DFT results

PBEsol run on ScCoNiGe2 (No. 119) finished: lattice constant a = 3.816 Å, lattice constant c = 9.960 Å, density = 7.050 g/cm³, mean distance to the nearest neighbour = 2.429 Å, shortest distance between two atoms = 2.297 Å
r²SCAN run on Li2PtF6 (No. 136) finished: lattice constant a = 4.624 Å, lattice constant c = 9.117 Å [observed: a = 4.643, c = 9.123 Å (150 K, diffraction)]
r²SCAN run on Pd3In (No. 59) finished: lattice constant a = 4.613 Å, lattice constant b = 5.806 Å, lattice constant c = 4.777 Å, density = 11.27 g/cm³, mean distance to the nearest neighbour = 2.784 Å, shortest distance between two atoms = 2.782 Å
r²SCAN run on Pd2AuCuSn4 (No. 164) finished: lattice constant a = 4.139 Å, lattice constant c = 10.95 Å, density = 9.689 g/cm³, mean distance to the nearest neighbour = 2.700 Å, shortest distance between two atoms = 2.628 Å
HSE06 run on Sr2ZrO4 (No. 55), S_O defect (5-fold site), sublattice concentration 1/16 finished: lattice constant a = 6.059 Å, lattice constant b = 10.64 Å, lattice constant c = 3.393 Å, mean distance from the doped site to its nearest neighbour = 2.518 Å, change in volume per atom = 4.744 %
r²SCAN run on KLi2As (No. 59), Mn_Li defect, sublattice concentration 1/32 finished: lattice constant a = 4.442 Å, lattice constant b = 6.642 Å, lattice constant c = 6.357 Å, mean distance from the doped site to its 6 nearest neighbours = 2.627 Å, change in volume per atom = 0.785 %
r²SCAN run on ordered Sn0.1875Ge0.75Si0.0625 (No. 156), In_Sn defect (site 2 of 3), sublattice concentration 1/9 finished: lattice constant a = 4.105 Å, lattice constant c = 27.20 Å, mean distance from the doped site to its 4 nearest neighbours = 2.592 Å, change in volume per atom = -0.099 %
r²SCAN run on Y6ScInN8 (P2/m) finished: lattice constant a = 5.928 Å, lattice constant b = 3.416 Å, lattice constant c = 11.24 Å